Calculated properties

compound & space group & system & theory & remark & result & measured \\
\hline
Ti$_{2}$PbBaO$_{6}$ & I4mm & - & PBEsol & - & highest phonon frequency at q = 0 for the cell used in the calculation 789.1 cm^-1 & - \\
ordered GaSb$_{0.25}$As$_{0.75}$ & P-43m & neutral Ga$_{\mathrm{As}}$ center, 32-atom cell & PBE & - & mean outward relaxation of the nearest neighbours around the defect -0.013 angstrom; max. displacement of host atoms 0.108 angstrom & - \\
VHfS4 & P2/m & sheet, 1 layer & PBE & - & net spin moment 0.2 Bohr magnetons per atom & - \\
rutile titanium(IV) oxide & - & - & PBE & - & mean atomic volume 11 A^3/atom & volume 10.39 Å³/atom (diffraction) \\
CsCl-type CuY(110) & - & 9.8 Å film & PBE & - & electron work function 3.2 eV & - \\
2H-niobium(IV) sulfide & - & freestanding sheet, 4 layers & r2SCAN+D3(BJ) & - & mean nearest-neighbour distance 2.473 angstrom; thickness between the outermost atoms 21.45 angstrom; average layer spacing d$_{avg}$ 6.114 angstrom & - \\
BiSb$_{3}$Te$_{6}$ & Pm & freestanding sheet, 2 layers & HSEsol & - & conduction band minimum below the vacuum level 4.4 eV & - \\
ordered SnSe$_{0.5}$S$_{1.5}$ & - & freestanding sheet & PBE & - & VBM depth below vacuum 6.5 eV & - \\
ordered AlP$_{0.5}$As$_{0.5}$(11-20) & R3m & 9.9 Å film & r2SCAN & - & calculated electronic band gap 1.2 eV & - \\
Hf5C3N2 & R-3m & neutral Hf vacancy (next to 6 N), 30-atom cell, from the pure elements & PBE & doubtful: it relaxed to a cell whose proportions differ from the given one's by over 8% & E$_{f}$ 2.6 eV & - \\
In5Ga2Sb7 & R3m & - & PBEsol & - & a 4.534 angstrom; lattice parameter c 77.69 angstrom & - \\
ordered Ga$_{0.8}$Al$_{0.2}$P & Imm2 & - & PBE0@PBE & - & calculated electronic band gap 2.9 eV & - \\